Simulation summary

When cubic NbBaO3 is calculated with MS2, the volume is 14 Å³/atom. In the lab, it shows a volume of 13.18 Å³/atom (diffraction).
When HfSiC2 [P3m1] (-1% uniaxial strain parallel to [0001]) is calculated with MACE-MPA-0 (machine-learned potential) (remark: doubtful: it relaxed to a cell whose proportions differ from the given one's by over 8%), the volume is 13 Å³/atom.
When AlN (6 GPa) is calculated with DFT (PBE), the volume is 10 Å³/atom. Measurements on AlN (P63mc) at ambient pressure find a volume of 10.43 Å³/atom (diffraction).
When anatase-type SnO2 is calculated with DFT (PBE), the volume is 14 Å³/atom. Experiment gives SnO2 (P42/mnm) a volume of 11.91 Å³/atom (diffraction).
We ran SevenNet-0 (machine-learned potential) on ordered Ga0.5Al0.5P [P-4m2] (+1.6% uniaxial strain parallel to [100]) and found that its volume is 21 Å³/atom.
We ran r2SCAN meta-GGA on In5AlAs6 [Cm] (-3% uniaxial strain along [100]) and found that its volume is 27 Å³/atom.
When Ni3CoTi4Si4 [Pm] is calculated with r2SCAN meta-GGA, the volume is 13 Å³/atom.
When ordered Ga0.5Al0.5N [Cm] (-2% equibiaxial strain in (001)) is calculated with SevenNet-l3i5+D3(BJ) (machine-learned potential), the volume is 11 Å³/atom.
When AlGa6N7 [C2/m] (+0.5% equibiaxial strain in (100)) is calculated with r2SCAN meta-GGA, the volume is 9 Å³/atom.
When Eu6Mg5C [R-3c] is calculated with PBE+U, the volume is 34 Å³/atom.
We ran DFT (PBE) on Co3Ir3MoTi [P-4m2] (-1% equibiaxial strain in (001)) and found that its volume is 13 Å³/atom.
We ran r2SCAN meta-GGA on NaI [Pm-3m] and found that its volume is 33 Å³/atom. In experiments on NaI (Fm-3m), the volume is 33.90 Å³/atom (diffraction).
We ran DFT (PBEsol) on Al2Zr4CO [P312] and found that its volume is 16 Å³/atom.
When AsMn2SbO6 [R3m] (-1.5% equibiaxial strain in (0001)) is calculated with PET-OMat-S (machine-learned potential), the volume is 13 Å³/atom.
We ran MACE-MPA-0 (machine-learned potential) on InGa3Sb4 [P-43m] (-0.75% biaxial strain in the (111) plane) and found that its volume is 31 Å³/atom.
When MgZn2O3 [C2/m] (C2/m order with 50% unlike pairs) is calculated with DFT (PBEsol), the volume is 10 Å³/atom.
We ran DFT-LDA on In6Se7 [P21/m] (1 GPa) and found that its volume is 24 Å³/atom. Experiment gives In6Se7 (P21) at ambient pressure a volume of 25.55 Å³/atom (diffraction).
We ran DFT (PBE) on AlGaInSb3 [Cm] and found that its volume is 32 Å³/atom.
When Sn4S5SeTe2 [Cm] is calculated with DFT (PBE), the volume is 28 Å³/atom.
When SnCa [Cmcm] is calculated with DFT (PBE), the volume is 31 Å³/atom.
We ran r2SCAN meta-GGA on MnSO4 [Cmcm] (no spin) and found that its volume is 10 Å³/atom. In experiments on MnSO4 (Cmcm), the volume is 12.09 Å³/atom (diffraction).
When R8 Ge is calculated with DFT (PBEsol), the volume is 21 Å³/atom. Experimentally, Ge (Fd-3m) has a volume of 22.63 Å³/atom (diffraction).
When ordered Sn0.375Si0.125Ge0.5 [P3m1] (+3% uniaxial strain parallel to [0001]) is calculated with DFT (PBE), the volume is 28 Å³/atom.
We ran PET-OMat-S (machine-learned potential) on wurtzite LiCl and found that its volume is 21 Å³/atom. Measurements on LiCl (Fm-3m) find a volume of 17.00 Å³/atom (diffraction).